First-principles data

fcc Co, at 5 GPa by GGA-PBE -> DOS within ~0.2 eV of E<sub>F</sub> 1.165 states/eV per atom, mean Fermi speed 3.725 10⁵ m/s, spin polarization near E<sub>F</sub> -74.42 %, maximum local spin moment 1.631 Bohr magnetons, free-carrier plasma energy averaged over all directions 7.501 eV, direction-averaged resistivity scaling figure of merit (ρ<sub>0λ</sub>) 4.489 10⁻¹⁶ Ω m² [measured: Co (P63/mmc): product of resistivity and mean free path 12.2 10⁻¹⁶ Ω m² (film, by Fuchs' model, Fuchs-Sondheimer fit of resistivity against thickness); Co (P63/mmc) at ambient pressure: plasma energy 3.97 eV (Drude fit by eye to infrared optical constants); Co (cubic close-packed (fcc), nanocrystalline, Fm-3m): ordered moment 1.8 μB (film, 21.6 nm, for Co, 300 K, SQUID magnetometry)]
AuCu3-type LaTl<sub>3</sub> by WC -> formation energy per atom -0.42 eV atom⁻¹ [measured: formation enthalpy -181 kJ/mol, or -0.468 eV/atom (AuCu3 type, 298 K, calorimetry)]
ordered PbZr<sub>0.5</sub>Hf<sub>0.5</sub>O<sub>3</sub> (space group P4/mmm) by SevenNet-l3i5 (machine-learned potential) -> mean atomic volume 14.6 Å³ per atom
PtPdNi2Si4 (space group Pm) by PW91 -> mean atomic volume 13.9 Å³ per atom
TeMoO6 (space group P4mm) by PET-MAD-S 1.6 (machine-learned potential) -> isotropic shear modulus μ (Hill approximation) 112.9 GPa, E<sub>VRH</sub> 280.2 GPa, elastic stiffness coefficient c<sub>11</sub> 354.8 GPa, elastic stiffness coefficient c<sub>12</sub> 204.0 GPa, elastic stiffness coefficient c<sub>13</sub> 37.70 GPa, elastic stiffness coefficient c<sub>33</sub> 374.1 GPa
SnSSe, 2D form by HSE06@PBE (remark: doubtful) -> valence band maximum below the vacuum level 6.55 eV
Ba2BiTaO6 (space group C2/m) by GGA-PBEsol -> calculated band-gap energy 2.38 eV [measured: Ba2BiTaO6 (R-3): band gap 3.2 eV (film, 40 nm, optical absorption)]
ordered Hf<sub>0.5</sub>Zr<sub>0.5</sub>S<sub>2</sub> (space group P-3m1), -2.4% uniaxial strain along [1-100] by PBE+D3(BJ) -> mean atomic volume 21.3 Å³ per atom